Computed values

| compound | symmetry | case | theory | remark | highest phonon wavenumber at q = 0 (without LO–TO splitting) [cm^-1] | experiment |
|---|---|---|---|---|---|---|
| C₄H₅BrN₂O | P-1, triclinic | at 1 GPa | rVV10 | without LO-TO splitting | 3489 | - |
| MgGeO₃ | Pbca, orthorhombic | - | hybrid DFT (HSE06) | without LO-TO splitting | 929 | highest zone-centre phonon 903 cm⁻¹ (powder, micro-Raman spectroscopy) |
| ZnMoO₄ | I4₁/a, tetragonal | - | vdW-DF3-opt1 | without LO-TO splitting | 842 | ZnMoO4 (P2/c): highest zone-centre phonon 878 cm⁻¹ (powder, FT-Raman) |
| La2AgSi | Fm-3m | - | SG4 | without LO-TO splitting | 193 | - |
| InGaSe2 | P4/mmm | - | PET-OMat-S (machine-learned potential) | without LO-TO splitting | 128 | - |
| C8H18N2O4 | C2/m | at 3 GPa | r2SCAN+D3(BJ) | without LO-TO splitting | 3174 | - |
| HgMgSeTe | R3m, rhombohedral | - | DFT (LDA) | without LO-TO splitting | 294 | - |
| Co₃Ni₃Ru₂ | Pmmm, orthorhombic | - | PET-OMat-S (machine-learned potential) | without LO-TO splitting | 249 | - |
| C₈H₆N₂S₆ | P2₁/c, monoclinic | at 0.5 GPa | r2SCAN+D3(BJ) | without LO-TO splitting | 3173 | - |
| AuCuZn₂ | Pmmn, orthorhombic | -2.4% biaxial strain in the (001) plane | DFT (r2SCAN) | without LO-TO splitting | 217 | - |
| marcasite FeTe2 | Pnnm | - | MACE-MPA-0 (machine-learned potential) | without LO-TO splitting | 253 | - |
| Mo₄Cr₃WMn₄Si₄ | P-43m, cubic | - | SevenNet-l3i5 (machine-learned potential) | without LO-TO splitting | 386 | - |